r²SCAN+rVV10 run on Al2Te2Se (Imm2), (130) surface finished: surface energy per unit area = 0.43 J m⁻²
r2SCAN run on Ba2Ni2Si (No. 166) finished: formation enthalpy = -0.34 eV atom⁻¹
r2SCAN run on La4ON3 (No. 65) finished: net magnetization = 0.00 Bohr magnetons per atom
r2SCAN run on chalcopyrite CaGeN2 finished: ρ = 4.45 g/cm^3, formation energy with respect to competing phases = 7 meV/atom, cohesive energy = 4.68 eV atom⁻¹
HSE06 run on Mg3Si4O10F2 (No. 2) finished: theoretical Eg^dir = 7.33 eV
HSE06 run on Bi2Ge3O9 (P63/m) finished: cell volume per atom = 15.4 Å3/atom [measured: volume = 14.86 Å³/atom (diffraction)]
r²SCAN+rVV10 run on In4As3Se (No. 121) finished: ρ = 5.37 g/cm^3, formation energy with respect to competing phases = 104 meV/atom, cohesive energy = 3.14 eV atom⁻¹, electronic DOS g(EF) = 0.27 per eV per atom
r2SCAN run on Hf2CoSi2 (No. 12), Lu at infinite dilution finished: ΔH_sol(Lu on Hf site) = -1.12 eV, enthalpy of solution of Lu substituting for Hf at the solubility limit = 0.14 eV, ΔV per Lu-for-Hf substitution = 4.1 Å³
r2SCAN run on CsErZnO3 (No. 63) finished: ρ = 6.45 g/cm^3, formation energy with respect to competing phases = 24 meV/atom
r²SCAN+rVV10 run on SrLa3Te4 (No. 65) finished: cell volume per atom = 34.3 Å3/atom
r2SCAN run on VW4Mo4(111) (No. 69) finished: surface energy per unit area = 3.43 J m⁻²
r²SCAN+rVV10 run on fergusonite lanthanum niobate finished: cell volume per atom = 13.8 Å3/atom [measured: volume = 13.95 Å³/atom (diffraction)]
the study of adsorption in HSE06+D4 (starting from r²SCAN's structures) run on Al2GeS(110) (No. 122) finished: H* adsorption energy ΔE_ads (hybrid DFT, HSE06+D4) = -0.16 eV
HSE06+D3 run on BaPbI4 (No. 12) finished: net magnetization = 0.00 Bohr magnetons per atom
r2SCAN run on GaTi3N2 (No. 194), He(i) finished: He binding energy (one added atom) = -3.04 eV, relaxation volume of one He interstitial = 5.5 Å³, ΔM_tot of the cell on adding one He atom = 0.00 μB
r2SCAN run on Sn5Se7(001) (No. 11) finished: surface energy per unit area = 0.06 J m⁻²
r²SCAN+U run on BaCa3Ni4(SO4)8(001) (No. 5) finished: surface energy per unit area = 0.56 J m⁻²
r2SCAN run on Nb3W2Mo4 (No. 164) finished: modulus of rigidity (G) = 107 GPa, elastic modulus = 280 GPa
PBEsol run on CeMo2Si2C (No. 123) finished: ρ = 7.17 g/cm^3, electronic DOS g(EF) = 0.66 per eV per atom
RPA, on RPBE's structures run on ScTi2VC4(201) (No. 65), sites: 2 finished: CO adsorption energy E_ads calculated within the random-phase approximation (RPA) = -1.28 eV
the study of adsorption in HSE06 (starting from r²SCAN's structures) run on Nb3W(110) (No. 225) finished: HSE06-calculated oxygen adsorption energy ΔE_O = -2.253 eV
r2SCAN run on cubic spinel cadmium chromite (remark: the magnetic order is undecided) finished: net magnetization = 0.00 Bohr magnetons per atom
r2SCAN run on Cs2SnTe5 (I4/mcm) finished: formation energy E_f of the most favorable swap defect between two different elements = 1.31 eV
r²SCAN+rVV10 run on fcc thorium(311) finished: surface energy per unit area = 1.52 J m⁻²
r2SCAN run on Ho3Cu2Ga3 (No. 63) finished: modulus of rigidity (G) = 50 GPa, elastic modulus = 125 GPa
r²SCAN+rVV10, against HSE06's band edges run on BaSn2S3 (No. 11), Ni(i) finished: donor ionization energy = 1.29 eV, acceptor ionization energy = 1.48 eV, trap depth of the deepest defect level, relative to the nearest band edge = 0.56 eV
HSE06 run on Ag2HgGeTeS3 (P1) finished: theoretical VBM–CBM gap = 1.47 eV
a fit to the RPA's screening (on r²SCAN's bands) run on HgSb2O6 (No. 162) finished: inverse screening radius = 1.40 Å⁻¹
r²SCAN+rVV10 run on Sr2TaO4 (No. 139) finished: largest local moment = 0.18 μB, μ_0M_s = 0.00 T, abs((N_↑ − N_↓)/(N_↑ + N_↓)) at EF = 0.00 %, energy by which FM order is favored over the best competing order = -11 meV per magnetic atom
vdW-DF3-opt2 run on HfSnTe4 (No. 36) finished: formation enthalpy = -0.47 eV atom⁻¹
r2SCAN run on Hg3(AsO4)(BO3) (No. 33) finished: formation enthalpy = -1.12 eV atom⁻¹
r2SCAN run on Sc7Sb2Te2 (No. 44) finished: ρ = 5.14 g/cm^3, formation energy with respect to competing phases = 69 meV/atom, cohesive energy = 4.36 eV atom⁻¹, electronic DOS g(EF) = 0.69 per eV per atom